Calculated properties

crystal  space group  case  measured  theory  remark  result
cubic YTh₃ (111)  Pm3̄m  11.5 Å film  -  r²SCAN  -  electron work function 3.6 eV
tetragonal SrRuO₃  I4/mcm  -  SrRuO3 (Pnma): ordered moment 1.4 μB (for Ru, neutron powder diffraction)  GGA-PBE  -  electronic DOS in a window of about ±0.4 eV centered on the Fermi energy 0.516 states/eV per atom; spin polarization near the Fermi level -25.78 %; highest spin moment of any atom 1.270 Bohr magnetons
chalcopyrite MgGeP₂  -  -  -  PET-MAD-S 1.6 (machine-learned potential)  -  V/N 22 Å3/atom
orthorhombic SnSi₃  Cmcm  point defect Si_Sn⁰, 32-atom cell, Si-rich  -  PET-MAD-S 1.6 (machine-learned potential)  -  defect formation enthalpy ΔHf 0.3 eV
Ga3PAs2  P63mc  (10-10) surface, 10.2 Å film  -  HSE06@PBE  -  CBM depth below vacuum 3.6 eV
hexagonal WSi₂  P6₂22  point defect Vac_Si⁰, 27-atom cell, Si-rich  -  PET-OMAD-S (machine-learned potential)  -  defect formation enthalpy ΔHf 1.1 eV
orthorhombic HgZnF₄ (100)  Cmmm  10.5 Å film  -  PBEsol+D3(BJ)  -  ionization potential (IP) 7.4 eV
rhombohedral BiSbSTe₂  R3m  two-dimensional structure, 1 layer  -  PBE+D3  doubtful  ionization potential (IP) 5.8 eV
Hf2TaC3  P-3m1  (10-10) surface, 5.6 Å film  -  r²SCAN  -  electron work function 3.7 eV
monoclinic In₂Sb₂S₃Te₃  Cm  -  -  PBE+D3(BJ)  -  formation energy from the elements -0.3 eV/atom
trigonal GaAlAs₂ (112̄0)  P3m1  8.0 Å film  -  r2SCAN+D4  -  calculated minimum direct energy gap 2.045 eV
trigonal MoSi₄C₅  P3m1  -  -  GGA-PBEsol  -  formation energy from the elements 0.0 eV/atom
CrB-type ZrNi  -  -  formation enthalpy -0.523 eV per atom (give or take 0.016, by direct synthesis calorimetry)  GGA-PBE  -  formation energy from the elements -0.5 eV/atom
orthorhombic In₃GaAs₂Sb₂  Pmm2  -  -  GGA-PBEsol  doubtful  shear modulus (VRH average) 24.36 GPa; Young's modulus (Voigt–Reuss–Hill average) 62.90 GPa; Hill-averaged Poisson ratio 0.291; theoretical Vickers hardness (Hv, empirical model) 3.678 GPa; polycrystalline longitudinal elastic wave velocity vl 3.838 km/s; polycrystalline transverse sound velocity 2.083 km/s
orthorhombic Hf₂ZrTiN₄Br₄  Fmm2  -  -  PBE+D3(BJ)  -  static dielectric constant κ 24
rhombohedral B₂O₃  R3̄c  two-dimensional structure, 4 layers  -  HSE06@PBE  -  CBM depth below vacuum 1.9 eV
rock-salt LiH  -  point defect Vac_Li⁰, 54-atom cell, Li-rich  -  GGA-PBE  -  defect formation enthalpy ΔHf 3.1 eV
B2 RuAl (110)  -  12.7 Å film  -  GGA-PBE  -  surface energy γ 2.3 J/m²
hexagonal ZrTi₂ (112̄0)  P6̄m2  4.7 Å film  -  r²SCAN  -  surface energy γ 1.8 J/m²
PbFI  -  point defect Bi_Pb in a sheet, under +1.5% of biaxial strain in its plane, 1 in 8  -  r²SCAN  doubtful  ionization potential (IP) 5.6 eV
monoclinic Bi₂Sb₂STe₅  Cm  -  -  HSE06@PBE  -  calculated VBM–CBM gap 0.3 eV
AlB₂N₃  -  two-dimensional structure  -  PBE+D4  -  calculated VBM–CBM gap 4.0 eV
α-CaH₂  -  -  formation enthalpy -181 kJ/mol  GGA-PBEsol  -  formation energy from the elements -0.6 eV/atom
trigonal SnO₂ (0001)  P3₁21  10.4 Å film  SnO2 (rutile, P42/mnm): ionisation energy 8.5 eV  r²SCAN  -  ionization potential (IP) 7.7 eV